Calculated properties

| Crystal | Space group | Case | Theory | Result | measured |
|---|---|---|---|---|---|
| AgTaS2 | P63/mmc, no. 194 | - | r2SCAN+rVV10 | bulk modulus K 108 GPa | - |
| Tl4SiS4 | Cc | - | HSE06 hybrid DFT | calculated direct gap Eg^dir 2.98 eV; calculated Eg^SOC 2.45 eV; density 5.98 g/cm^3; energy relative to competing phases -25 meV/atom | Tl4SiS4 (monoclinic): density = 6.59 g/cm³ (calculated from lattice parameters, X-ray); Tl4SiS4 (phase not stated): band gap = 2.2 eV |
| K2SnO3 | Pnma, no. 62 | - | TASK | calculated Eg^dir − Eg (TASK) 0.00 eV | - |
| MgHg2CdTe4 | I-42m | - | r2SCAN+rVV10 | total magnetic moment per atom 0.00 Bohr magnetons per atom | - |
| UNi8 (211) | I4/mmm, no. 139 | no spin | r2SCAN meta-GGA | E_vac − EF 4.14 eV | - |
| Sn2O3 | R-3, no. 148 | - | TASK | calculated Eg^dir − Eg (TASK) 0.00 eV | - |
| CaV13O18 | P1 | - | r2SCAN+U | V/N 10.7 Å^3/atom | - |
| ordered CaSiAs0.5P1.5 | C2, no. 5 | - | r2SCAN meta-GGA | calculated direct gap Eg^dir 1.83 eV | - |
| MgCd2Te3 | Imm2, no. 44 | - | HSE06 hybrid DFT | calculated direct gap Eg^dir 2.07 eV; calculated Eg^SOC 1.77 eV; density 5.02 g/cm^3; energy relative to competing phases 3 meV/atom | - |
| BeZnSi2P4 | I-42m, no. 121 | wavelength: 940, thickness: 600, diameter: 5, bias: 1.2, gap: HSE06, bands: hse06 | HSE06, without spin-orbit coupling | calculated energy gap of the photodiode's absorbing layer 1.55 eV | - |
| GaS | R-3m | - | r2SCAN+rVV10 | V/N 21.6 Å^3/atom | GaS (P63/mmc): volume = 21.57 Å³/atom (diffraction) |
| Zr3HgO | Cmcm, no. 63 | - | r2SCAN meta-GGA | r2SCAN plasma frequency 3.33 eV; 300 K resistivity of 8-nm-wide square nanowires calculated with the r²SCAN functional 35.4 μΩ-cm; ρph(77 K) from Ziman's formula with r2SCAN 9.36 μΩ-cm; electron transport lifetime τtr at room temperature (Drude model, r2SCAN) 7.8 fs; r2SCAN relative temperature coefficient of the electron-phonon resistivity, d(ln ρ)/dT, at room temperature 0.364 % per K; r2SCAN electrical resistivity anisotropy ratio (max/min) 3.92 | - |
| Ti4ZnN2 (023) | Cmcm, no. 63 | - | r2SCAN meta-GGA | E_vac − EF 3.63 eV | - |
| Mg2AsN3 | Cmc21, no. 36 | temperature: 300, mass of: As, mass: 31.0 | Boltzmann equation in r2SCAN, with As's mass set to 31 | off-diagonal share of the phonon thermal conductivity at room temperature from r2SCAN Boltzmann transport with one atomic species assigned a different mass 0.68 %; r2SCAN BTE 4ph share of heat-carrying phonon scattering at room temperature with mass substitution on one element 2.9 %; mean free path above which phonons carry half of the heat at room temperature (Boltzmann transport equation, r²SCAN, altered mass for one element) 123.3 nm; κph,a (300 K, r2SCAN BTE, modified mass for one atomic species) 41.22 W/mK; b-axis lattice thermal conductivity at room temperature (BTE, r2SCAN) with the atomic mass of one element changed 47.62 W/mK; κph ∥ c (300 K, phonon BTE, DFT-r2SCAN, modified mass for one element) 53.92 W/mK | - |
| Sm2MoO6 | C2/c | - | HSE06 hybrid DFT | density 6.72 g/cm^3; energy relative to competing phases -53 meV/atom | - |
| Sr4CdTl3 (101) | I4/mmm, no. 139 | - | DFT (PBEsol) | surface energy γ 0.64 J m⁻² | - |